Task: estimate the hybrid DFT (HSE06) result for Cd₇S₄Se₃ in No. 44.
Answer: lattice parameter along the a axis 4.239 Å, b-axis length 29.68 Å, c lattice constant 5.995 Å, calculated density 5.074 g/cm3, mean NN distance 2.573 Å and average distance between Se and its 4 nearest neighbours 2.648 Å

Task: estimate the DFT (r2SCAN) result for I₃In₂Na in No. 71.
Answer: lattice parameter along the a axis 4.722 Å, b-axis length 6.852 Å, c lattice constant 14.75 Å, calculated density 4.407 g/cm3, mean NN distance 3.327 Å and min. Na–1NN distance 3.232 Å

Task: estimate the DFT (PBEsol) result for Ba2Bi3 in C2/m.
Answer: lattice parameter along the a axis 9.142 Å, b-axis length 10.09 Å, c lattice constant 4.772 Å, calculated density 7.973 g/cm3, mean NN distance 3.392 Å and average distance between Bi and its 3 nearest neighbours 3.288 Å

Task: estimate the DFT (r2SCAN) result for 2H delafossite copper(I) aluminate (+2% isotropic strain within the (11-20) plane).
Answer: lattice parameter along the a axis 2.879 Å, c lattice constant 11.54 Å, calculated density 4.987 g/cm3, mean NN distance 1.906 Å, min. Cu–1NN distance 1.905 Å and longest center-to-vertex distance in the Cu coordination polyhedron 1.905 Å
When unstrained CuAlO2 (P63/mmc) is measured, a = 2.858, c = 11.293 Å (diffraction). When unstrained CuAlO2 (delafossite, R-3m) is measured, the density is 5.06 g/cm³.

Q: What does DFT (r2SCAN) give for BWO in No. 41 (uniaxial [010] strain of -2.25%)?
A: The lattice parameter along the a axis is 5.536 Å, the b-axis length is 16.19 Å, the c lattice constant is 5.536 Å, the calculated density is 9.342 g/cm3, the mean NN distance is 1.979 Å and the longest center-to-vertex distance in the O coordination polyhedron is 2.772 Å.
As measured, Bi2WO6 (Aea2) has a = 5.461 Å (nanostructure, powder XRD, on the paper's own axes). As measured, unstrained Bi2WO6 (Pca21) has a density of 9.5 g/cm³.

Task: estimate the DFT (r2SCAN) result for HfIn₆Mg₂Zr₃ in No. 107.
Answer: lattice parameter along the a axis 4.456 Å, c lattice constant 26.58 Å, calculated density 7.487 g/cm3, mean NN distance 3.130 Å, min. Mg–1NN distance 3.151 Å and longest center-to-vertex distance in the Mg coordination polyhedron 3.161 Å

Q: What does rVV10 give for TiSnSe4 in C2/m?
A: The lattice parameter along the a axis is 13.62 Å, the b-axis length is 3.734 Å, the c lattice constant is 6.776 Å, the calculated density is 5.345 g/cm3, the mean NN distance is 2.639 Å and the conventional unit cell angle β is 119.5 deg.

Q: What does DFT (r2SCAN) give for AlGaSe5 in I-4 (at 1 GPa)?
A: The lattice parameter along the a axis is 7.294 Å, the c lattice constant is 6.395 Å, the calculated density is 4.798 g/cm3, the mean NN distance is 2.451 Å, the min. Al–1NN distance is 2.414 Å and the longest center-to-vertex distance in the Al coordination polyhedron is 2.414 Å.

Task: estimate the DFT (r2SCAN) result for copper germanium telluride in No. 44 (+2% isotropic strain within the (010) plane).
Answer: lattice parameter along the a axis 4.373 Å, b-axis length 12.49 Å, c lattice constant 6.051 Å, calculated density 5.855 g/cm3, mean NN distance 2.590 Å and min. Cu–1NN distance 2.581 Å
Measurements on Cu2GeTe3 (Imm2) find a = 4.212 Å (X-ray powder diffraction, on the paper's own axes). Measurements on unstrained Cu2GeTe3 (phase not stated) find a density of 5.95 g/cm³ (300 K).

Q: What does DFT (r2SCAN) give for Ni₆TaV in No. 65?
A: The lattice parameter along the a axis is 5.020 Å, the b-axis length is 7.262 Å, the c lattice constant is 5.028 Å, the calculated density is 10.58 g/cm3 and the mean NN distance is 2.477 Å.

Task: estimate the DFT (r2SCAN) result for Al₃As₂N in No. 119 (+1.5% isotropic strain within the (001) plane).
Answer: lattice parameter along the a axis 3.782 Å, c lattice constant 15.04 Å, calculated density 3.780 g/cm3, mean NN distance 2.225 Å, min. As–1NN distance 2.399 Å and longest center-to-vertex distance in the As coordination polyhedron 2.405 Å

Task: estimate the DFT (r2SCAN) result for BaO₈P₂Si in No. 12 (6 GPa).
Answer: lattice parameter along the a axis 7.629 Å, b-axis length 4.954 Å, c lattice constant 7.452 Å, calculated density 4.215 g/cm3, mean NN distance 1.639 Å and min. Ba–1NN distance 2.708 Å

Task: estimate the r2SCAN+D3(BJ) result for Hf₃PtSe₈ in No. 164.
Answer: lattice parameter along the a axis 3.737 Å, c lattice constant 24.11 Å, calculated density 7.756 g/cm3, mean NN distance 2.627 Å, min. Pt–1NN distance 2.515 Å and longest center-to-vertex distance in the Pt coordination polyhedron 2.515 Å

Q: What does DFT (r2SCAN) give for GeSi₃ in No. 148 (uniaxial [0001] strain of +1%)?
A: The lattice parameter along the a axis is 9.489 Å, the c lattice constant is 5.861 Å, the calculated density is 3.420 g/cm3, the mean NN distance is 2.345 Å, the min. Ge–1NN distance is 2.432 Å and the longest center-to-vertex distance in the Ge coordination polyhedron is 2.447 Å.

Task: estimate the r2SCAN+D3(BJ) result for ZrSe2 in Cmc21.
Answer: lattice parameter along the a axis 3.793 Å, b-axis length 6.556 Å, c lattice constant 12.50 Å, calculated density 5.323 g/cm3, mean NN distance 2.688 Å and average distance between Se and its 3 nearest neighbours 2.690 Å
Experiment gives ZrSe2 (hexagonal, P-3m1) a density of 5.48 g/cm³.

Q: What does DFT (r2SCAN) give for CuHfZn in No. 71?
A: The lattice parameter along the a axis is 4.272 Å, the b-axis length is 5.912 Å, the c lattice constant is 7.434 Å, the calculated density is 10.88 g/cm3 and the mean NN distance is 2.599 Å.

Q: What does DFT (r2SCAN) give for CoSiTi in No. 129?
A: The lattice parameter along the a axis is 3.603 Å, the c lattice constant is 6.069 Å, the calculated density is 5.686 g/cm3, the mean NN distance is 2.397 Å and the average distance between Ti and its 9 nearest neighbours is 2.649 Å.

Task: estimate the DFT (r2SCAN) result for Mg₅S₃Se₂ in No. 8.
Answer: lattice parameter along the a axis 13.55 Å, b-axis length 4.084 Å, c lattice constant 10.00 Å, calculated density 2.593 g/cm3, mean NN distance 2.475 Å and conventional unit cell angle β 119.6 deg

Task: estimate the DFT (PBEsol) result for EuZn in P4/mmm.
Answer: lattice parameter along the a axis 3.647 Å, c lattice constant 3.654 Å, calculated density 7.428 g/cm3 and mean NN distance 3.160 Å

Task: estimate the DFT (r2SCAN) result for Cs₂H₆Si in No. 225.
Answer: lattice parameter along the a axis 8.524 Å, calculated density 3.216 g/cm3 and mean NN distance 1.929 Å

Task: estimate the DFT (r2SCAN) result for CuGaMg₂Se₄ in No. 121 (uniaxial [110] strain of +1.6%).
Answer: lattice parameter along the a axis 5.826 Å, c lattice constant 11.39 Å, calculated density 4.276 g/cm3, mean NN distance 2.467 Å, min. Mg–1NN distance 2.559 Å and longest center-to-vertex distance in the Mg coordination polyhedron 2.565 Å

Q: What does DFT (r2SCAN) give for lime (calcia)?
A: The lattice parameter along the a axis is 4.795 Å, the calculated density is 3.379 g/cm3, the mean NN distance is 2.397 Å, the min. O–1NN distance is 2.397 Å and the longest center-to-vertex distance in the O coordination polyhedron is 2.397 Å.
When it is measured, a = 4.811 Å (cubic) and the density is 3.346 g/cm³ (lime, single crystal, 298 K).

Q: What does hybrid DFT (HSE06) give for Ba₂HfS₂Se₂ in No. 139 (+2.4% isotropic strain within the (001) plane)?
A: The lattice parameter along the a axis is 5.079 Å, the c lattice constant is 16.20 Å, the calculated density is 5.366 g/cm3, the mean NN distance is 2.767 Å, the min. S–1NN distance is 2.539 Å and the longest center-to-vertex distance in the S coordination polyhedron is 2.539 Å.

Q: What does hybrid DFT (HSE06) give for thortveitite-type scandium pyrogermanate (-0.75% isotropic strain within the (100) plane)?
A: The lattice parameter along the a axis is 6.585 Å, the b-axis length is 8.654 Å, the c lattice constant is 4.886 Å, the calculated density is 4.241 g/cm3, the mean NN distance is 1.800 Å and the min. Ge–1NN distance is 1.720 Å.